Q: What does DFT-HSE06 give for hexagonal Zr2SbP in P63/mmc?
A: The density of states within about 0.4 eV of the Fermi level is 0.231 states/eV per atom.

Task: estimate the PET-OMat-S (machine-learned potential) result for tetragonal Sc4TiN4 in I4/m.
Answer: formation energy -1.72 eV/atom

Q: What does DFT-PBEsol give for a hafnium dopant on a lanthanum site in orthorhombic lanthanum ferrite in Pnma (substitution level 1/8)?
A: The density of states within about 0.4 eV of the Fermi level is 0.542 states/eV per atom, the spin polarisation near the Fermi level is -66.88 %, the net spin moment of the cell is 24.71 μB and the largest spin moment on one atom is 2.981 μB.

Task: estimate the DFT-HSE06 result for the (001) facet of triclinic FeCo4Ni7 in P-1 (d_slab = 18.0 Å).
Answer: computed band gap 0.00 eV

Task: estimate the HSE12s result for the (100) facet of tetragonal RhPd3 in I4/mmm (d_slab = 3.9 Å) (remark: doubtful).
Answer: work function 4.75 eV

Task: estimate the rev-vdW-DF2 result for monoclinic Zn2SbPI2 in Pm.
Answer: onset of strong absorption (10 per μm) 1.950 eV, reflectance at 589 nm 29.64 %, refractive index at 589 nm 3.254, extinction coefficient at 589 nm 0.636, refractive index at 193 nm 1.482 and extinction coefficient at 193 nm 1.638

Task: estimate the PBEsol+SOC result for trigonal CsInVCl6 in P312 (remark: not the ground state).
Answer: magnetic moment 0.33 μB/atom

Task: estimate the DFT-PBEsol result for a phosphorus dopant on a silicon site (site 5 of 5) in monoclinic Ti3Si5C8 in Cm (substitution level 1/10).
Answer: computed widest gap near the Fermi level 0.978 eV and computed gap between filled and empty levels 0.000 eV

Q: What does DFT-HSE06 give for a chlorine dopant on a sulfur site (next to 3 Mg and 1 Zn) in orthorhombic Mg2Zn3S5 in Imm2 (substitution level 1/15)?
A: The computed widest gap near the Fermi level is 3.295 eV and the computed gap between filled and empty levels is 0.000 eV.

Q: What does SevenNet-l3i5 (machine-learned potential) give for neutral antisite lanthanum on the scandium sublattice in hexagonal LaScNiP2 in P63mc (30 atoms per supercell, pure elements as reference)?
A: The formation energy is 0.78 eV.

Task: estimate the DFT-HSE06 result for the (010) facet of monoclinic GaAl2PSb2 in Cm (d_slab = 8.4 Å).
Answer: computed band gap 1.48 eV

Q: What does r2SCAN+D3(BJ) give for monoclinic Sn2S3Se in Cm?
A: The formation energy is -0.54 eV/atom.

Task: estimate the r2SCAN+rVV10 result for the (100) surface of LiFeO3 in Pnna (9.5 Å film) (remark: not the ground state; doubtful: it includes the strain energy of another functional's geometry).
Answer: surface energy 1.38 J/m2

Q: What does HSE03 give for the (0001) surface of Mg3Pd4Al2 in P-3m1 (8.4 Å film)?
A: The computed band gap is 0.00 eV.

Q: What does vdW-DF3-opt1 give for Ga substituting for Al in BaLaAl2Ge2 in P-3m1 (1 in 8)?
A: The density of states within about 0.4 eV of the Fermi level is 0.445 states/eV per atom.

Task: estimate the HSE12s result for tetragonal YHfSb in P4/nmm.
Answer: computed band gap 0.00 eV

Q: What does PBEsol+DMFT give for SrFe2P2 in I4/mmm?
A: The largest lasting moment of a d shell in the paramagnet is 0.190 μB, the largest instantaneous moment of a d shell is 1.680 μB and the mass enhancement of the quasiparticles is 1.305.

Q: What does r2SCAN+SOC give for a neutral Cl vacancy in a sheet of ZrCl (36-atom cell)?
A: The density of states within about 0.4 eV of the Fermi level is 0.481 states/eV per atom.

As measured, BiFeO3 (R3c) has an ordered moment of 4.11 μB (rhombohedrally distorted perovskite, single crystal, for Fe).
Q: What does DFT (LDA) give for rhombohedral bismuth ferrite in R3c?
A: The largest spin moment on one atom is 3.488 μB.

Task: estimate the DFT-PBEsol result for hexagonal FrYO2 in P63/mmc.
Answer: computed band gap 2.62 eV

Task: estimate the DFT (LDA) result for an iodine dopant on a selenium site in rhombohedral AgCu8Se6 in R-3 (substitution level 1/12).
Answer: density of states within about 0.4 eV of the Fermi level 0.505 states/eV per atom

Q: What does PBEsol+DMFT give for the (010) facet of orthorhombic MoBiO4 in Pnc2 (d_slab = 8.1 Å)?
A: The largest lasting moment of a d shell in the paramagnet is 2.709 μB and the largest instantaneous moment of a d shell is 2.896 μB.

Q: What does DFT-PBEsol give for the (110) facet of monoclinic Mn2Ag2AsS6 in C2/m (d_slab = 10.1 Å) (remark: not the ground state)?
A: The work function is 4.95 eV.

Task: estimate the DFT-PBEsol result for orthorhombic MoPt2 in Immm.
Answer: formation energy -0.40 eV/atom